Calculated properties

Compound; Space group; Case; Method; Remark; Result; experimental value
Ta6CoC3S6; C2/m; -; PBEsol; -; enthalpy of formation -0.9 eV/atom; -
TiRuNi₃Al₃; Amm2, No. 38; uniaxial strain ∥ [100]: -1.6%; r2SCAN; -; "length of lattice vector a 4.086 angstrom; unit cell dimension b 8.415 angstrom; cell length c 5.806 angstrom; theoretical density 6.754 g/cm^3; average nearest-neighbor distance 2.494 angstrom; shortest Ti–neighbor distance in the first coordination shell 2.508 angstrom"; -
Pb4BiSbBr2; P-1; -; PBEsol; -; calculated band gap E_g 0.0 eV; -
Zr2TiS3Se3; R3; +1% uniaxial strain along [11-20], other dimensions held; rev-vdW-DF2; -; "strain energy per atom 0.812 meV atom⁻¹; uniaxial stress (+ tensile, − compressive) 1.198 GPa"; -
HfTiNi₂Ge₄; P4mm, No. 99; -; HISS; -; lowest zone-centre optic mode frequency (negative when imaginary) 91.00 cm⁻¹; -
LaRu2GeSi; I4mm; -; PET-MAD-S 1.6 (machine-learned potential); without LO-TO splitting; ω_max(Γ) 343 cm⁻¹; -
NaPdSb; P6₃/mmc, No. 194; -; r2SCAN+SOC; -; volume 20 A^3/atom; -
Ti₃NiGe₂Si₂; Pmm2, No. 25; -; PBEsol; -; D(E) averaged from about 0.2 eV below to about 0.2 eV above E_F 0.571 states/eV per atom; -
Mn₂CoAl; F-43m, No. 216; (110) plane strained biaxially by +1.5%, remaining dimensions unchanged; N12; doubtful; "largest local spin magnetic moment μ_spin 2.223 μ_B; strain energy per atom 7.104 meV atom⁻¹; average in-plane stress (σ_xx + σ_yy)/2 (tensile > 0) 6.856 GPa"; -
Sn₃Si₆C; Imm2, No. 44; -; r2SCAN; -; "length of lattice vector a 3.907 angstrom; unit cell dimension b 3.929 angstrom; cell length c 28.34 angstrom; theoretical density 4.097 g/cm^3; average nearest-neighbor distance 2.344 angstrom; shortest Sn–neighbor distance in the first coordination shell 2.303 angstrom"; -
Ru₂Ir₉Co; P4/mmm, No. 123; -; MS1; -; "D(E) averaged from about 0.4 eV below to about 0.4 eV above E_F 0.878 states/eV per atom; spin polarisation near the Fermi level 2.81 %"; -
Li₅HF₄; R-3m, No. 166; (0001) in-plane biaxial strain of +3%; r2SCAN; -; volume 8 A^3/atom; -
Ta3B4; Immm; -; MS-PBEl; -; volume 10 A^3/atom; volume = 10.30 Å³/atom (diffraction)
ZnGa2S2TeSe; P1; +0.8% uniaxial strain along [001]; RS-DDH; -; "calculated min. direct gap 2.417 eV; 50th-percentile optical transition energy 6.004 eV"; -
Lu₂TeS; R-3m, No. 166; -; PBEsol+U; -; "D(E) averaged from about 0.2 eV below to about 0.2 eV above E_F 0.348 states/eV per atom; average band velocity magnitude at E_F 3.957 10⁵ m/s"; -
VNbO₅; P4/nmm, No. 129; -; r2SCAN+D3(BJ); -; "threshold energy for strong absorption (10 per micrometer) 2.838 eV; R at 589 nm 20.63 %; RI at 589 nm 2.664; extinction coefficient k at 589 nm 0.014; RI at 193 nm 2.028; extinction coefficient k at 193 nm 1.228"; -
Zn₃Hg₅S₈; Pm, No. 6; at the lattice parameters of Zn₃Cd₅S₈; PBEsol+D3; doubtful: the gap is so narrow that the bands may be crossed or inverted; calculated min. direct gap 0.117 eV; -
LaRu2Si; Cmcm; -; r2SCAN; -; D(E) averaged from about 0.2 eV below to about 0.2 eV above E_F 0.562 states/eV per atom; -
Cd₃MgS₃Se; Amm2, No. 38; -; PBEsol; -; "harmonic mean of the directional hole effective masses 0.309 m₀; 50th-percentile optical transition energy 5.481 eV"; -
Cs₂CaMg₂Te₄; C2/m, No. 12; -; r2SCAN; -; enthalpy of formation -1.4 eV/atom; -
MoCo4Ga3; P4/mmm; -; HSE06; -; volume 12 A^3/atom; -
GaAl₃P₂As₂; Amm2, No. 38; (010) in-plane biaxial strain of -1.6%; HSE06; -; volume 21 A^3/atom; -
SeTe; C2/m, No. 12; (001) in-plane biaxial strain of -1%; rev-vdW-DF2; -; volume 30 A^3/atom; -
Sc₂InS; R-3m, No. 166; +3% axial strain along [1-100] at fixed cross-section; r2SCAN+D3(BJ)-ATM; -; "D(E) averaged from about 0.2 eV below to about 0.2 eV above E_F 0.488 states/eV per atom; average band velocity magnitude at E_F 4.010 10⁵ m/s; strain energy per atom 7.830 meV atom⁻¹; uniaxial stress (+ tensile, − compressive) 3.890 GPa"; -